crystal  space group  system  functional  remark  result  observed
Cd6S5Te  R3, No. 146  at 3 GPa  hybrid DFT (HSE06)  -  theoretical minimum direct band gap 2.027 eV  -
NaCl-type strontia  -  -  hybrid DFT (HSE06)  -  theoretical minimum direct band gap 4.882 eV; Hill shear modulus 59.07 GPa; VRH-averaged elastic modulus E 145.9 GPa; C11 175.6 GPa; C44 56.62 GPa; transverse sound velocity vt of the polycrystalline aggregate 3.440 km/s  smallest direct gap = 5.79 eV (NaCl structure, 2 K, at X), shear modulus = 58.7 GPa (300 K, Hill average of single-crystal elastic constants), Young's modulus = 142.3 GPa (300 K, Hill average of single-crystal elastic constants), C11 = 173 GPa (NaCl type, single crystal, 298 K), C44 = 56 GPa, transverse speed of sound = 3.49 km/s (240 K, Hill average of single-crystal elastic constants)
SBN50  P2/m, No. 10  -  LAK  -  theoretical minimum direct band gap 3.684 eV  Ba0.5Sr0.5Nb2O6 (alloy, P4bm): smallest direct gap = 4.4 eV (photoelectrolysis quantum efficiency)
Bi2LaGaO6  R3, No. 146  -  WC  -  theoretical minimum direct band gap 3.031 eV  -
ε-iron monosilicide  -  -  hybrid DFT (HSE06)  -  theoretical minimum direct band gap 1.516 eV  smallest direct gap = 0.08 eV (single crystal, 4.2 K, infrared reflectivity and THz spectroscopy)
AuBiTe  C2/c, No. 15  -  HISS  -  theoretical minimum direct band gap 1.009 eV; hole effective mass (harmonic mean over directions) 0.349 m₀  -
SiGe  P-6m2  -1.5% biaxial strain in the (10-10) plane  TASK  -  theoretical minimum direct band gap 1.274 eV  -
Ge2As2Te5  P-3m1  +1.5% uniaxial strain along [0001]  GLLB-SC  -  theoretical minimum direct band gap 0.697 eV  -
Na4Li4HfTiO8  P-1, No. 2  -  SCAN  -  theoretical minimum direct band gap 3.282 eV  -
wolframite-type indium vanadate  P2/c, No. 13  +2.4% biaxial strain in the (001) plane, other dimensions held  hybrid DFT (HSE06)  -  theoretical minimum direct band gap 2.967 eV  -
Mg2GaAl3O8  R3m, No. 160  +2.4% biaxial strain in the (10-10) plane, other dimensions held  evGW0@r2SCAN  -  theoretical minimum direct band gap 6.218 eV  -
MgHg4Zn2Te7  Imm2, No. 44  -  PBEsol+D3  -  theoretical minimum direct band gap 0.204 eV  -
Na2ZnSiSe4  I-4, No. 82  at 2 GPa  hybrid DFT (HSE06)  -  theoretical minimum direct band gap 3.355 eV; hole effective mass (harmonic mean over directions) 0.533 m₀  -
karrooite (magnesium dititanate)  Cmcm, No. 63  +3.6% shear strain between [010] and [100]  hybrid DFT (HSE06)  -  theoretical minimum direct band gap 4.493 eV  unstrained MgTi2O5 (Cmcm): band gap = 3.6 eV (298 K)
chromium disulfide  Fmm2, No. 42  -  r2SCAN+D3(BJ)  -  theoretical minimum direct band gap 0.969 eV  -
CaSc2O4  Pnma  +5.4% shear strain between [100] and [010]  MN12-SX  -  theoretical minimum direct band gap 5.477 eV  -
Au2HgSiS3Se  Cm, No. 8  -  M11  doubtful  theoretical minimum direct band gap 5.453 eV  -
C6H9N3S2  P21, No. 4  at 1.5 GPa  HSE06+D3(BJ)  -  theoretical minimum direct band gap 2.808 eV  -
LiBaSr3B3N6  R-3m, No. 166  -  hybrid DFT (HSE06)  -  theoretical minimum direct band gap 4.352 eV  -
Hf2Pt2GaBi  P-4m2, No. 115  -  hybrid DFT (HSE06)  -  theoretical minimum direct band gap 1.007 eV  -
silicon dioxide  P21, No. 4  -  hybrid DFT (HSE06)  -  theoretical minimum direct band gap 7.404 eV  SiO2 (P42/mnm): optical gap = 8.75 eV (single crystal, 290 K, optical absorption threshold)
BaHf4O9  Pmmn  -  hybrid DFT (HSE06)  -  theoretical minimum direct band gap 6.171 eV  -
Mg2SnCdSe4  C2/m, No. 12  on the lattice of Mg2SnZnSe4  DFT (r2SCAN)  -  theoretical minimum direct band gap 1.935 eV  -
zirconium dioxide  Pbcn, No. 60  -  hybrid DFT (HSE06)  -  theoretical minimum direct band gap 5.981 eV  ZrO2 (monoclinic, P21/c): smallest direct gap = 5.3 eV (electron energy loss spectroscopy)
CdHgS2  Pna21, No. 33  +1.5% biaxial strain in the (001) plane, other dimensions held  DD-r2SCANH+SOC  -  theoretical minimum direct band gap 1.459 eV  -
β-tin monoselenide  Cmcm, No. 63  at 0.5 GPa  HISS  -  theoretical minimum direct band gap 0.857 eV  SnSe (orthorhombic layered, Pnma) at ambient pressure: smallest direct gap = 1.06 eV (single crystal, 300 K, spectroscopic ellipsometry)
C10H6S2  P-1  at 2 GPa  HSE06+D3(BJ)  -  theoretical minimum direct band gap 2.895 eV  -
Li2BaSiO4  I-42m  +1% biaxial strain in the (100) plane  hybrid DFT (HSE06)  -  theoretical minimum direct band gap 6.429 eV; 50th-percentile optical transition energy 12.62 eV  -
cesium orthotitanate  C2/m, No. 12  -  DFT (PBEsol)  -  theoretical minimum direct band gap 0.844 eV  -
C10H14O4Pt  P-1, No. 2  -  DFT-LDA  -  theoretical minimum direct band gap 2.365 eV  -
Lu2CS  R-3m  -  hybrid DFT (HSE06)  doubtful  theoretical minimum direct band gap 0.829 eV  -
Bi3SbSeTe5  R3m, No. 160  +2% biaxial strain in the (0001) plane  HSE06+D3  -  theoretical minimum direct band gap 0.639 eV; E(ε) − E(0) 5.865 meV/atom; average in-plane stress (σxx + σyy)/2 (tensile > 0) 1.402 GPa  -